First-principles data

hexagonal Au2Nb [P6/mmm], Pt_Au, 3.12% Pt doping
functional: r2SCAN meta-GGA
lattice constant a: 4.653 Å
lattice constant c: 2.747 Å
mean distance from the doped site to its 11 nearest neighbours: 2.843 Å
change in volume per atom: -0.225 %

Hf4O [C2/c], Zr substituting for Hf (14-fold site), 1 in 24
functional: r2SCAN meta-GGA
lattice constant a: 6.438 Å
lattice constant b: 11.19 Å
lattice constant c: 5.079 Å
mean distance from the doped site to its 2 nearest neighbours: 2.261 Å
change in volume per atom: 0.215 %

Ti8C5 [R-3m], Br substituting for C (site 2 of 3), 1 in 10
functional: r2SCAN meta-GGA
lattice constant a: 6.257 Å
lattice constant c: 15.04 Å
mean distance from the doped site to its 6 nearest neighbours: 2.396 Å
change in volume per atom: 5.798 %

In4GaBAs6 [P1]
functional: r2SCAN meta-GGA
lattice constant a: 4.095 Å
lattice constant b: 8.175 Å
lattice constant c: 9.343 Å

CaAl2Si2 [P63/mmc], As substituting for Si, 1 in 12
functional: r2SCAN meta-GGA
lattice constant a: 4.148 Å
lattice constant c: 14.21 Å
mean distance from the doped site to its 4 nearest neighbours: 2.578 Å
change in volume per atom: 0.053 %

hexagonal GaInO3, Co_Ga, 1 out of 8
functional: r2SCAN meta-GGA
lattice constant a: 3.321 Å
lattice constant c: 12.06 Å
mean distance from the doped site to its 5 nearest neighbours: 1.947 Å
change in volume per atom: 0.133 %

Ba2Ag4BiAs3 [P-4m2]
functional: r2SCAN meta-GGA
lattice constant a: 4.639 Å
lattice constant c: 11.54 Å
density: 7.625 g/cm³
mean distance to the nearest neighbour: 2.856 Å
mean distance from Bi to its 4 nearest neighbours: 2.872 Å

cubic Cu4PdNb [F-43m], Mo_Nb, 1 out of 4
functional: r2SCAN meta-GGA
lattice constant a: 6.749 Å
mean distance from the doped site to its 16 nearest neighbours: 2.822 Å
change in volume per atom: -0.629 %

Zr5N2 [P-1], Ti substituting for Zr (site 2 of 3), 1 in 20
functional: r2SCAN meta-GGA
lattice constant a: 5.480 Å
lattice constant b: 6.238 Å
lattice constant c: 7.735 Å
mean distance from the doped site to its 2 nearest neighbours: 2.131 Å
change in volume per atom: -1.056 %

tetragonal CaCs2F4 [I4/mmm], Ba_Cs, 1 out of 10
functional: r2SCAN meta-GGA
lattice constant a: 4.523 Å
lattice constant c: 14.80 Å
mean distance from the doped site to its 9 nearest neighbours: 2.817 Å
change in volume per atom: 1.036 %

Cd7HgSe7Te [P3m1], Ga substituting for Cd (site 4 of 7), 14.3% Ga
functional: r2SCAN meta-GGA
lattice constant a: 4.401 Å
lattice constant c: 28.06 Å
mean distance from the doped site to its 4 nearest neighbours: 2.580 Å
change in volume per atom: -0.995 %

rhombohedral TaS2 [R-3m]
functional: rVV10
lattice constant a: 3.405 Å
lattice constant c: 36.19 Å
experiment: a = 3.335, c = 35.85 Å (6R)

Li2ClBr [I-42d]
functional: r2SCAN meta-GGA
lattice constant a: 5.635 Å
lattice constant c: 11.29 Å

MgPt2In, (100) film, about 8 Å thick ({110} on the underlying tetragonal axes)
functional: DFT (PBEsol)
lattice constant a: 4.155 Å
lattice constant b: 7.540 Å
mean distance to the nearest neighbour: 2.712 Å
height between the outermost atoms: 6.934 Å

triclinic Al12Co7 [P-1], Zn_Al (site 4 of 6), 1 out of 24
functional: r2SCAN meta-GGA
lattice constant a: 4.690 Å
lattice constant b: 6.304 Å
lattice constant c: 8.664 Å
mean distance from the doped site to its 5 nearest neighbours: 2.508 Å
change in volume per atom: 0.676 %

triclinic AlIn5P4Sb2 [P1], Ru_In (site 1 of 5), 1 out of 20
functional: r2SCAN meta-GGA
lattice constant a: 4.251 Å
lattice constant b: 7.365 Å
lattice constant c: 11.33 Å
mean distance from the doped site to its 4 nearest neighbours: 2.394 Å
change in volume per atom: -1.399 %

TiTa3Co7Cu [P3m1], Fe substituting for Co (next to 6 Co), 1 in 21
functional: r2SCAN meta-GGA
remark: doubtful
lattice constant a: 4.747 Å
lattice constant c: 7.903 Å
mean distance from the doped site to its 6 nearest neighbours: 2.434 Å
change in volume per atom: 0.192 %

orthorhombic SbN2F5 [Immm]
functional: HSE06+D3
lattice constant a: 4.049 Å
lattice constant b: 7.778 Å
lattice constant c: 8.886 Å

orthorhombic Ga3In3As4Sb2 [Pmm2], Sn_Sb (next to 4 In), 1 out of 4
functional: r2SCAN meta-GGA
lattice constant a: 4.223 Å
lattice constant b: 4.224 Å
lattice constant c: 18.54 Å
mean distance from the doped site to its 4 nearest neighbours: 2.777 Å
change in volume per atom: -0.220 %

trigonal Y2BaS3 [P-3m1], Ta_Y, 1 out of 8
functional: r2SCAN meta-GGA
lattice constant a: 4.006 Å
lattice constant c: 10.20 Å
mean distance from the doped site to its 6 nearest neighbours: 2.678 Å
change in volume per atom: -2.406 %

orthorhombic ScY2N3 [Immm], Se_N (site 2 of 2), 3.7% Se doping
functional: r2SCAN meta-GGA
lattice constant a: 3.391 Å
lattice constant b: 4.832 Å
lattice constant c: 10.19 Å
mean distance from the doped site to its 6 nearest neighbours: 2.613 Å
change in volume per atom: 2.349 %

cubic Fe2MnSi [Fm-3m], Pb_Si, 1 out of 8
functional: r2SCAN meta-GGA
remark: doubtful: the run may have ended in a false, metastable or unconverged electronic or spin state
lattice constant a: 5.698 Å
mean distance from the doped site to its 8 nearest neighbours: 2.628 Å
change in volume per atom: 8.365 %

antiperovskite Sr3NBi
functional: r2SCAN meta-GGA
lattice constant a: 5.223 Å
experiment: a = 5.207 Å (Guinier powder XRD)

rhombohedral Al7As5Sb2 [R3m]
functional: r2SCAN meta-GGA
lattice constant a: 4.115 Å
lattice constant c: 70.72 Å